Calculated properties

* wurtzite GaAs in P63mc, -1.5% biaxial strain in the (0001) plane: Tersoff (force field) lowest q = 0 optical phonon frequency ν_opt (minus sign if imaginary) 91.13 cm⁻¹
* InSb, ε_biax = -1.5% in the (001) plane: PBEsol (remark: without LO-TO splitting) highest-frequency Γ mode without LO–TO splitting 180 cm⁻¹; vs measured: unstrained InSb (zinc blende, F-43m): highest zone-centre phonon = 180 cm⁻¹ (Raman spectroscopy)
* Cr₃Zr₄N₇ in C2/m, No. 12: r2SCAN calculated VBM–CBM gap 0.00 eV
* YScInN3 in P3m1: PBEsol lattice constant a 3.322 Å, c 7.950 Å, density 6.353 g/cm³, mean NN distance 2.306 Å
* rock-salt AgCl in Fm-3m, +2.4% biaxial strain in the (111) plane: MACE-MPA-0 (machine-learned potential) cell volume per atom 22.5 Å³/atom; vs measured: unstrained AgCl (Fm-3m): volume = 21.33 Å³/atom (diffraction)
* HgTe in F-43m, +1.6% uniaxial strain along [110]: LDA lowest q = 0 optical phonon frequency ν_opt (minus sign if imaginary) 113.8 cm⁻¹
* Pb5C4Ge in Imm2: PET-OMat-S (machine-learned potential) cell volume per atom 21.5 Å³/atom
* Ti₂ZrBa₃O₉ in P4mm, No. 99, +2.4% strain applied along the [100] axis: PET-OMat-S (machine-learned potential) energy difference ΔE with respect to the unstrained lattice 4.396 meV per atom, uniaxial normal stress (compression negative) 4.287 GPa
* Co₄N in Pm-3m, No. 221, (111)-layered antiferromagnetic order: PBEsol density 8.546 g/cm³, mean NN distance 1.973 Å
* Sn₂VMoSe₈ in P2/m, No. 10, at 2 GPa: rev-vdW-DF2 cell volume per atom 22.3 Å³/atom
* GaPtFe₆ in P4/mmm, No. 123: PBE cell volume per atom 12.6 Å³/atom
* AlN, sheet: PBEsol calculated direct gap Eg,dir 3.667 eV
* Cr₂DyBAs in Cmcm, No. 63: PBE formation enthalpy -0.32 eV per atom
* FeCl₂ in Fm-3m, No. 225: rev-vdW-DF2 (remark: not the ground state) density 3.627 g/cm³, mean NN distance 2.661 Å, lattice constant a 6.145 Å, minimum distance from Fe to any other atom 2.661 Å; vs measured: FeCl2 (CdCl2 type, R-3m): density = 3.22 g/cm³ (calculated from X-ray cell)
* Al₇Cu in C2/m, No. 12, ε_biax = -2.4% in the (001) plane: PBEsol cell volume per atom 15.1 Å³/atom
* ordered Si₀.₅Sn₀.₅ in P6₃mc, No. 186: LDA ΔE relative to Cm 37.40 meV per atom